Calculated properties

Compound  Symmetry  Case  observed  Functional  Remark  Result
LiSrSb  P-6m2, No. 187  -  LiSrSb (Pnma): volume 27.29 Å³/atom (diffraction)  optB88-vdW  -  volume 29.1 Å³/atom
tetradymite-type Bi2Te2Se  R-3m  +3% uniaxial strain along [1-100], other dimensions held  unstrained Bi2Te2Se (R-3m): highest zone-centre phonon 154.7 cm⁻¹ (4 K, Raman scattering)  LDA  without LO-TO splitting  top optical phonon 147 cm-1
MgB$_{2}$C$_{2}$  Pnnm, No. 58  applied [010]–[001] shear of +1.8%  -  PBEsol  -  static permittivity 13.2
Rh$_{3}$Ca$_{2}$As  R-3m, No. 166  -0.5% (0001) biaxial strain  -  r²SCAN  -  volume 17.4 Å³/atom
Sn$_{2}$CaO$_{5}$  C2/c, No. 15  -  -  r²SCAN  -  density 5.300 g/cm³; mean distance to the nearest neighbour 2.005 Å; lattice constant a 6.896 Å; lattice constant b 9.469 Å; lattice constant c 7.464 Å; β of the conventional cell 113.2 °
MgSi$_{2}$  R-3m, No. 166  -  -  r²SCAN  -  volume 19.1 Å³/atom
ordered In$_{0.25}$Al$_{0.75}$P$_{0.75}$As$_{0.25}$  Pmm2, No. 25  -  -  r²SCAN+D3(BJ)  -  lowest optical phonon at the zone centre (negative if imaginary) 74.98 cm⁻¹; mean electronic relative permittivity 8.007; long-wavelength refractive index (mean over directions) 2.830
WVAl  P3m1, No. 156  -  -  MACE-MPA-0 (machine-learned potential)  -  bulk modulus 218 GPa